Simulation summary

We ran DFT-r2SCAN on ZnHfF₆ [Pmn2₁] (NSP calculation) and found that its average volume per atom is 12.4 Å³/atom.
We ran DFT-r2SCAN on dicalcium silicate [Pbcm] and found that its average volume per atom is 13.1 Å³/atom. In the lab, Ca2SiO4 (P21/c) shows a volume of 12.33 Å³/atom (diffraction).
When La4O5 [P-3m1] is calculated with DFT-r2SCAN, the average volume per atom is 19.6 Å³/atom.
We ran r2SCANh on stannite copper cadmium tin sulfide and found that its average volume per atom is 21.2 Å³/atom.
When ReFeNi2 [C2/m] is calculated with DFT-r2SCAN, the average volume per atom is 12.2 Å³/atom.
We ran r2SCAN+rVV10 on ZrSnF₆ [C2/m] (NSP calculation) and found that its average volume per atom is 13.3 Å³/atom. In the lab, ZrSnF6 (P2/c) shows a volume of 13.83 Å³/atom (295 K, diffraction).
When Ge2Sb2Se7 [Cmcm] is calculated with r2SCAN+rVV10, the average volume per atom is 29.1 Å³/atom.
We ran DFT-r2SCAN on Ca5Zr3Ge6SiTeO28 [P1] and found that its average volume per atom is 10.8 Å³/atom.
When Cs4MnFe3O8 [P-4] is calculated with DFT-HSE06, the average volume per atom is 18.3 Å³/atom.
When GaZrSbSe₅ [C2/m] (NSP calculation) is calculated with r2SCAN+rVV10, the average volume per atom is 26.0 Å³/atom.
When CuCoO(AsO₄) [P1̄] is calculated with r2SCAN+U+rVV10, the average volume per atom is 11.8 Å³/atom.
We ran DFT-r2SCAN on Fe₆CoPt₂ [I4/mmm] and found that its average volume per atom is 12.7 Å³/atom.
We ran DFT-r2SCAN on TiAl3-type Pd₃Tl [I4/mmm] and found that its average volume per atom is 16.5 Å³/atom. When it is measured, the volume is 16.11 Å³/atom (diffraction).
When GaReI₆ [P1̄] is calculated with r2SCAN+rVV10, the average volume per atom is 41.1 Å³/atom.
When Be₂SiC₂ [P4̄m2] is calculated with r2SCAN+rVV10, the average volume per atom is 8.1 Å³/atom.
When TaCo₄Ge₄ [P2₁] is calculated with DFT-r2SCAN, the average volume per atom is 13.9 Å³/atom.
We ran DFT-r2SCAN on Nb₃Cr₂In [P1̄] and found that its average volume per atom is 17.0 Å³/atom.
We ran r2SCAN+rVV10 on Zn₃O₂(CO₃) [C2] (NSP calculation) and found that its average volume per atom is 10.3 Å³/atom.
When ordered Sr₀.₂Ca₀.₈O [I4/m] is calculated with DFT-r2SCAN, the average volume per atom is 14.5 Å³/atom.
When Cu₂GeSb₂S₆ [P1] (NSP calculation) is calculated with optB86b-vdW, the average volume per atom is 23.6 Å³/atom.
When Mg₃O₂ [Immm] is calculated with DFT-r2SCAN, the average volume per atom is 11.7 Å³/atom.
When Ba₃TiN₃ [P6₃/m] is calculated with DFT-r2SCAN, the average volume per atom is 24.2 Å³/atom.
We ran DFT-PBEsol on LiMgTi4V2N8 [C222] and found that its average volume per atom is 8.9 Å³/atom.
When Ca2SBr2 [R-3m] is calculated with DFT-r2SCAN, the average volume per atom is 29.2 Å³/atom.